When HfGeO4 (I41/a) is measured, the volume is 10.34 Å³/atom (diffraction). We ran r2SCAN on HfGeO4 (Cmmm, No. 65) and found that its mean atomic volume is 10.9 Å^3/atom.
When Ge2ZrTiO6 (Fm-3m, No. 225) is calculated with PBE (remark: doubtful), the direction-averaged hole mass mh (harmonic mean) is 1.615 m0.